How well do first-principles methods describe Heusler ScAu2Al?

Band gap: calculated: SCAN 0.00 eV; MS-B86bl 0.00 eV; vdW-DF-cx 0.00 eV; r2SCAN+D3(BJ) 0.00 eV; r2SCAN+rVV10 0.00 eV; r2SCAN 0.00 eV; HISS 0.00 eV; HSE06 0.00 eV; MS2 0.00 eV; PBEsol 0.00 eV; WC 0.00 eV; N12 0.00 eV; PBE 0.00 eV; LDA 0.00 eV | expt.: 0 eV (a metal, no gap)
Superconducting temperature: calculated: r2SCAN 4.9 K; r2SCAN, by Allen and Dynes formula 5.5 K; isotropic Eliashberg theory in r2SCAN 5 K; r2SCAN, by McMillan's formula 5 K; isotropic Eliashberg theory in PBEsol 4.4 K; anisotropic Eliashberg theory in PBEsol 4.6 K; anisotropic Eliashberg theory in r2SCAN 5.2 K | expt.: 4.95 K (from the heat capacity, on a polycrystal)
Lattice constant a: calculated: PBEsol 6.508 Å; r2SCAN 6.549 Å | expt.: 6.526 Å (polycrystal, powder X-ray diffraction); 6.53 Å